Crystal, Space group, System, measured, Theory, Computed electronic band gap [eV]
CuBiSF2 (110) surface, #63, 14.7 Å thick film, -, HISS+SOC, 3.50
HfZrTiNi4As2P2, #6, -, -, DFT (LDA), 0.00
CrWB8, Pmmm, -, -, DFT-HSE06, 0.00
InGaAl6P4As4, #44, -, -, MS-PBEl, 1.43
La2AgSi2, #12, -, -, WC, 0.00
LaIrZn, P-6m2, -, -, DFT-HSE06, 0.00
BiF3, Pnma, "(100) surface, 6.5 Å film", -, AM05, 4.80
CoPdP (100) surface, #129, 3.6 Å thick film, -, DFT-HSE06, 0.00
GeO2, C2/m, -, "GeO2 (rutile, P42/mnm): band gap 4.68 eV (10 K, optical absorption)", SOGGA, 2.42
Ni3Ge2 (0001) surface, #166, 12.2 Å thick film, -, DFT-r2SCAN, 0.00
CdI2-type hafnium(IV) telluride, -, -, -, HSE06+D3(BJ), 0.00
Mg4Pd5Au, P4/mmm, "(110) surface, 9.1 Å film", -, AM05, 0.00
LiRuO3, R3c, "(11-20) surface, 7.5 Å film", -, MS-PBEl, 0.00
Y3Ni2Si2, Immm, "(100) surface, 6.0 Å film", -, DFT-PBEsol, 0.00
ScZr5Rh6, Cmmm, "(010) surface, 20.7 Å film", -, DFT-r2SCAN, 0.00
ordered WSi1.5Ge0.5, #38, -, -, DFT-r2SCAN, 0.00
TaNb2VC2 (11-20) surface, #156, 9.2 Å thick film, -, HISS+SOC, 0.00
LaZn5Ga2 (010) surface, #71, 14.1 Å thick film, -, HSE12s, 0.00
La2Cr2CSi2 (100) surface, #139, 6.0 Å thick film, -, DFT-HSE06, 0.00
Zr3S2Se4, #12, "atomically thin sheet, layer count 1", -, GLLB-SC, 1.53
GdPd2Si, Pnma, -, -, DFT-r2SCAN, 0.00
Mg2ZnO3, -, "(001) thin film, ~13 Å thick ({100} of the parent cubic lattice), outermost Zn replaced by Cd", -, DFT-HSE06, 1.59
MgGa3 (111) surface, #221, 4.8 Å thick film, -, DFT-r2SCAN, 0.00
PdAgO2, C2/m, -, -, DFT-HSE06, 1.53
RuCoAl (001) surface, #63, 10.6 Å thick film, -, DFT-PBEsol, 0.00
Hf2Au3Cu, -, "(110) film, about 7 Å thick, with Pd for the outermost Au", -, DFT-HSE06, 0.00
AuPd2InSn2 (10-10) surface, #164, 4.0 Å thick film, -, DFT-HSE06, 0.00
Pb3Zn2S5, C2/m, -, -, HSEsol+SOC, 1.10
TaNb2B4, #71, -, -, PBEsol+DMFT, 0.00
MgGeN2, I-42d, -, "MgGeN2 (Pna21): band gap 4.28 eV (film, optical transmittance)", DFT-HSE06, 4.00
TiCuAl2 (11-20) surface, #166, 4.2 Å thick film, -, DFT-PBEsol, 0.00
Ti4CuPt3Al8, I4/mmm, -, -, DFT-r2SCAN, 0.00